Volume, by material and method

C12H18 (P-1)
- calculated, r2SCAN+rVV10: 7.56 Å³/atom
- measured: 8.14 Å³/atom (123 K, diffraction)
- measured: 8.02 Å³/atom (125 K, diffraction)

K6HgS4 (P63mc)
- calculated, r2SCAN+rVV10: 29.59 Å³/atom
- calculated, HSEsol: 29.37 Å³/atom
- measured: 29.95 Å³/atom (diffraction)

ScRhSi2 (Pnma)
- calculated, r2SCAN+rVV10: 15.01 Å³/atom
- calculated, r2SCAN meta-GGA: 15.11 Å³/atom
- calculated, DFT (PBE): 15.31 Å³/atom
- measured: 15.06 Å³/atom (diffraction)

L12-ordered CoPt3
- calculated, HSE06 hybrid DFT: 14.63 Å³/atom
- calculated, PBE0: 14.67 Å³/atom
- calculated, r2SCAN meta-GGA: 14.5 Å³/atom
- calculated, DFT-LDA: 13.79 Å³/atom
- calculated, DFT (PBE): 14.67 Å³/atom
- measured: 14.06 Å³/atom (diffraction)

LiBaSbS3 (Pbam)
- calculated, r2SCAN meta-GGA: 26.71 Å³/atom
- calculated, r2SCAN+rVV10: 26.03 Å³/atom
- measured: 25.98 Å³/atom (293 K, diffraction)

C2H10Li2N2O8S2 (C2/c)
- calculated, r2SCAN+rVV10: 8.43 Å³/atom
- measured: 8.79 Å³/atom (293 K, diffraction)

Bi2S3 (Pnma)
- calculated, r2SCAN+rVV10: 23.87 Å³/atom
- calculated, PET-MAD-S 1.6+D3(BJ) (machine-learned potential): 24.97 Å³/atom
- calculated, r2SCAN+D4: 23.99 Å³/atom
- calculated, HSE06+D3: 23.62 Å³/atom
- calculated, DFT (PBEsol): 23.25 Å³/atom
- measured: 25.11 Å³/atom (diffraction)
- measured: 24.91 Å³/atom (diffraction)
- measured: 25.35 Å³/atom (diffraction)
- measured: 25.36 Å³/atom (diffraction)

CuB2O4 (I-42d)
- calculated, DFT (PBE): 9.1 Å³/atom
- calculated, PBE0: 8.82 Å³/atom
- calculated, r2SCAN meta-GGA: 8.83 Å³/atom
- calculated, DFT-LDA: 8.55 Å³/atom
- calculated, DFT (PBEsol): 8.82 Å³/atom
- measured: 8.90 Å³/atom (diffraction)
- measured: 8.82 Å³/atom (diffraction)